Calculated properties

Calculations on barium metavanadate (BaV2O6) in C222 with N12 yield a volume of 15.7 Å³ per atom.
With GGA-PBEsol, we obtain for Fe8In in I4/mmm an enthalpy of formation of 0.11 eV/atom.
With MACE-MPA-0 (machine-learned potential), we obtain for Sn2Ge7Si in Cm a volume of 25.1 Å³ per atom.
With DFT-LDA, we obtain for KRb3In4Pb2Sn2 in I4mm (remark: doubtful: it includes the strain energy of another functional's geometry) an enthalpy of formation of -0.24 eV/atom.
Calculations on Pb6CdSTe6 in R3m (+0.75% (0001) biaxial strain) with HSE yield a volume of 32.6 Å³ per atom.
With CAM-B3LYP, we obtain for bismuth vanadate (BiVO4) in I41/a (in the unit cell of InVO4) a theoretical band-gap energy of 5.67 eV.
Calculations on W2SeS2Te in Cm (-1% [001] uniaxial strain) with r2SCAN+rVV10 yield a strain-induced change in total energy of 1.277 meV per atom and a uniaxial stress (tension positive) of -1.990 GPa.
With MACE-MPA-0 (machine-learned potential), we obtain for LaTiNi2 in Amm2 (remark: doubtful: it relaxed to a cell whose proportions differ from the given one's by over 8%; without LO-TO splitting) a highest-frequency Γ mode without LO–TO splitting of 190 cm^-1.
With r²SCAN, we obtain for AuAgIn4 in P4/mmm an a-axis lattice constant of 4.666 Å, a lattice constant c of 6.569 Å, a crystallographic density D_x of 8.873 g cm⁻³ and a mean distance to the closest neighbouring atom of 2.852 Å.
Calculations on TaRuCo in P63/mmc (-3% [0001] uniaxial strain) with GGA-PBEsol yield a volume of 13.2 Å³ per atom.
Calculations on InAl2NP2 in I-4m2 (-4.5% uniaxial strain along [001], other dimensions held) with GGA-PBEsol yield a theoretical band-gap energy of 0.64 eV.
With r²SCAN, we obtain for NbNi2In in P4/mmm an a-axis lattice constant of 3.151 Å, a lattice constant c of 6.071 Å, a crystallographic density D_x of 8.956 g cm⁻³ and a mean distance to the closest neighbouring atom of 2.644 Å.
Calculations on VPd2Zn in Fmmm with DFT-LDA yield a near-Fermi-level density of states (DOS, window half-width ≈ 0.4 eV) of 0.893 states/eV per atom and a highest spin magnetic moment among all atomic sites of 1.467 μ_B.
Calculations on Ta5Nb2 in R-3m with r2SCAN+D3(BJ)-ATM yield a theoretical band-gap energy of 0.00 eV.
Calculations on ScIrSi in P-62m with SCAN (remark: doubtful: it includes the strain energy of another functional's geometry) yield an enthalpy of formation of -1.22 eV/atom.
With GGA-PBEsol, we obtain for Cd2I3Cl3 in C2 (+3% (001) biaxial strain) a crystallographic density D_x of 3.384 g cm⁻³, a mean distance to the closest neighbouring atom of 2.574 Å, a minimum distance from Cl to its nearest neighbors of 2.490 Å and a longest Cl–neighbour distance in the first coordination sphere of 2.559 Å.
With r²SCAN, we obtain for RbGaTe2 in I4/mcm an enthalpy of formation of -0.85 eV/atom.
With BEEF-vdW, we obtain for ZrRuNiIn in F-43m a lowest optical phonon frequency at Γ (imaginary shown as negative) of 146.1 cm^-1.
Calculations on PdCu in P4/mmm (in the unit cell of AuCu) with HSE yield a lowest optical phonon frequency at Γ (imaginary shown as negative) of 129.6 cm^-1.
With HSE, we obtain for Rb2LiBi in Cmcm (remark: without LO-TO splitting) a highest-frequency Γ mode without LO–TO splitting of 410 cm^-1.
With vdW-DF-C09, we obtain for CdZn4S3Te2 in R3m (-1.5% (11-20) biaxial strain) a theoretical band-gap energy of 0.47 eV.
With r2SCAN+SOC, we obtain for Ge2SSe in I41/amd (under 2 GPa pressure) (remark: doubtful: so small a gap may close between the k-points) a theoretical band-gap energy of 0.06 eV. In experiments on Ge2SSe (alloy, Pnma) at ambient pressure, the band gap is 1.38 eV (polarised absorption and photoreflectance).
With HSE, we obtain for AgZn2Ga in R3m an enthalpy of formation of 0.00 eV/atom.
Calculations on alpha′-Ag3In in Pm-3m (+3.38% shear strain between [001] and [110]) with PET-MAD-S 1.6 (machine-learned potential) (remark: without LO-TO splitting) yield a highest-frequency Γ mode without LO–TO splitting of 148 cm^-1.